Simulation summary

Al3As2Sb (space group I-4m2), +1.5% strain along the [001] axis, no transverse cell relaxation by AM05 → electron band mass 0.11 m_e
α-CsCl (space group Pm-3m), -0.75% biaxial strain in the (110) plane by PBE → V/N 37 Å³/atom [experiment: unstrained CsCl (Pm-3m): volume 35.04 Å³/atom (diffraction)]
Ga5SbP6 (space group P3m1), with the lattice vectors of Ga5AlP6 by PBEsol → mean nearest-neighbour distance 2.321 angstrom, mean bond length between the Sb site and its 4 nearest neighbours 2.632 angstrom
GaYN2 (space group P3m1), with the lattice vectors of InGaN2 by PBE → compression modulus 165 GPa